| Compound | Symmetry | Method | Remark | Cell volume per atom [Å³ per atom] | measured |
|---|---|---|---|---|---|
| Au1 Cs5 O2 Te1 | #123 | SevenNet-l3i5+D3(BJ) (machine-learned potential) | - | 39 | - |
| As4 Ga7 N3 | #146 | HSE06 hybrid DFT | - | 17 | - |
| Ba1 Mn1 Ni1 P2 | #119 | SOGGA11 | - | 19 | - |
| Zr2Ni3 | Cmce | r2SCAN+rVV10 | - | 15 | - |
| Co3 Ge2 Ni1 Si2 Ti2 | #5 | HSE06 hybrid DFT | - | 13 | - |
| Ag3 Nb1 Se3 Te1 | #160 | r2SCAN meta-GGA | - | 30 | - |
| Mg2 S2 Se1 Zn1 | #36 | PET-MAD-S 1.6+D3(BJ) (machine-learned potential) | - | 22 | - |
| W2Pt2AgAu | Imma | EAM (force field) | - | 16 | - |
| Cd1 Se2 Te3 Zn4 | #160 | GGA-PBEsol | - | 27 | - |
| Pb1 Po2 Sn1 | #166 | GGA-PBEsol | - | 34 | - |
| InGaAs2 | P4/mmm | HSE06 hybrid DFT | - | 21 | - |
| N3 Nb1 Ta3 V2 | #1 | rev-vdW-DF2 | - | 12 | - |
| Ag3 Si1 Te4 | #121 | GGA-PBEsol | - | 29 | - |
| rubidium hexafluoridobromate(V) (RbBrF6) | #166 | HSE06 hybrid DFT | - | 17 | - |
| Ba4 O3 S1 | #64 | r2SCAN meta-GGA | - | 24 | - |
| As2 Be2 Sb2 Si1 Sn1 | #1 | PBEsol0 | - | 23 | - |
| Mg1 Pb1 Se3 Sn1 | #156 | r2SCAN meta-GGA | - | 26 | - |
| CaAgBi | Pnma | r2SCAN meta-GGA | - | 27 | - |
| BiSe2 | C2/m | PET-OMAD-S+D3(BJ) (machine-learned potential) | - | 25 | - |
| BaMgAuZn | R3m | PET-OMat-S (machine-learned potential) | - | 28 | - |
| Al5 Ba1 Pd2 | #71 | r2SCAN+rVV10 | - | 20 | - |
| BaSrLa2F10 | I4/mmm | GGA-PBEsol | - | 15 | - |
| copper indium disulfide (CuInS2) | #33 | PET-OMat-S (machine-learned potential) | - | 22 | CuInS2 (I-42d): volume 21.22 Å³/atom (diffraction) |
| Ag1 Na3 O14 Te4 | #12 | GGA-PBEsol | - | 13 | - |
| Mn1 Pt2 Zn8 | #71 | PET-OMat-S (machine-learned potential) | not the ground state | 15 | - |
| Fe11 Ir4 Mn1 | #221 | MACE-MPA-0 (machine-learned potential) | - | 13 | - |
| Ga2 Pb1 Si1 V8 | #139 | r2SCAN meta-GGA | - | 14 | - |
| In2AlAsSb2 | I-4m2 | GGA-PBEsol | - | 31 | - |
| Al3 Ga1 S4 Se4 Zn2 | #16 | SevenNet-l3i5 (machine-learned potential) | - | 23 | - |
| Se2 Te1 Zn3 | #22 | PET-MAD-S 1.6 (machine-learned potential) | - | 25 | - |
| RuO3 | P6322 | MACE-MPA-0 (machine-learned potential) | - | 11 | - |
| angelellite (Fe4As2O11) | - | r2SCAN meta-GGA | not the ground state | 11 | volume 11.08 Å³/atom (diffraction) |